{"formula": "Fe-Co-Ga compound FeCo2Ga", "sg": "P4/mmm, no. 123", "xc": "PBEsol", "ΔHf [eV atom⁻¹]": -0.20, "observed": "FeCo2Ga (Fm-3m): formation enthalpy = -103.2 kJ/mol (powder, 298 K, high-temperature direct synthesis calorimetry)"}
{"formula": "Li4Sr4Bi3Sb", "sg": "I4mm", "xc": "GLLB-SC", "remark": "doubtful", "electron band mass [m_e]": 0.52}
{"formula": "Mo-Co-Mn-Ni compound Mo6CoMn2Ni3", "sg": "P4mm, no. 99", "xc": "PBEsol", "electronic DOS in a window of about ±0.4 eV centered on the Fermi energy [states/eV per atom]": 0.974, "spin polarisation near the Fermi level [%]": -6.05, "largest on-site spin moment [μ_B]": 1.882}
{"formula": "CdSnP2 chalcopyrite", "xc": "r2SCAN", "hole conductivity effective mass (directional harmonic mean) [m_e]": 0.154}
{"formula": "chalcopyrite MgSiAs2", "sg": "I-42d", "case": "+0.75% shear strain between [100] and [001]", "xc": "r2SCAN", "median optical transition energy [eV]": 4.536, "strain energy [meV atom⁻¹]": 0.197, "τ_shear [GPa]": 0.360}
{"formula": "vanadium nitride (V4N)", "sg": "Pm-3m, no. 221", "case": "-1% biaxial strain in the (110) plane", "xc": "PBEsol", "electronic DOS in a window of about ±0.2 eV centered on the Fermi energy [states/eV per atom]": 1.196, "strain energy [meV atom⁻¹]": 0.257, "avg. in-plane stress (+ = tension) [GPa]": -0.650}
{"formula": "L12 Pd3Sn", "sg": "Pm-3m, no. 221", "case": "-2% biaxial strain in the (001) plane", "xc": "HSE06", "V/N [Å3/atom]": 15.7, "observed": "unstrained Pd3Sn (Pm-3m): volume = 15.61 Å³/atom (diffraction)"}
{"formula": "Cd2ZnSSe2", "sg": "Cmc2_1, no. 36", "xc": "HSE06", "a [Å]": 12.60, "b [Å]": 7.225, "unit-cell parameter c [Å]": 6.766, "density ρ [g/cm³]": 5.178, "⟨dNN⟩ [Å]": 2.462, "shortest bond length from Se to its first coordination sphere [Å]": 2.474}